Calculated properties

[HSE12] (101) Mn5Ta4W surface in P4/mmm, 11.8 Å thin film: calculated band gap = 0.00 eV
[mBEEF] Ag2Al5Sr in Immm, neutral Al vacancy (2-fold site), 32-atom supercell, elemental reference states (remark: doubtful: it includes the strain energy of another functional's geometry): defect formation energy = 0.67 eV
[DFT-HSE06] RuAl2 in I4/mmm: calculated widest gap near the Fermi level = 0.474 eV, calculated gap between filled and empty levels = 0.474 eV [experiment: RuAl2 (Fddd): band gap = 0.3 eV (polycrystal, 95% dense, Arrhenius fit of resistivity above 500 K)]
[PBEsol+DMFT] TiCu2Al in Fm-3m, V substituting for Ti, 25% V: largest lasting moment of a d shell in the paramagnet = 1.760 μB, largest instantaneous moment of a d shell = 2.517 μB
[DFT-HSE06] (100) Au2Si2Th surface in I4/mmm, 6.5 Å thin film: work function = 4.44 eV
[DFT-HSE06] (001) FOV surface in P41212, 12.1 Å thin film: mean distance to the nearest neighbour = 1.903 Å, distance between the film's outermost nuclei = 10.78 Å, shortest distance between two atoms = 1.787 Å
[DFT-r2SCAN] CoGa6Ni2 in P-3m1, Fe-for-Ni substitution, on 1 of 8 sublattice sites: substitution energy = 1.19 eV
[HISS] Ge2Rh3Zr in P63/mmc, Si-for-Ge substitution, on 1 of 12 sublattice sites: density of states within about 0.4 eV of the Fermi level = 0.214 states/eV per atom